We ran RPBE on the (101) surface of LiZn12 (I4/mmm, no. 139) and found that its adsorption energy of intact H2O (RPBE) is -0.54 eV.
We ran DFT-HSE06 on PbSb2O6-type CaSb2O6 (P-31m) and found that its computed E_gap is 4.88 eV. As measured, it has a band gap of 5.0 eV (powder, optical).
We ran DFT-r2SCAN on Zr3V(P2O7)4 (P1) and found that its computed E_gap is 0.74 eV.
We ran r2SCAN+rVV10 on the (02-21) surface of Sr2F5 (R-3m) (remark: may be polar) and found that its surface energy γ is 0.52 J m-2.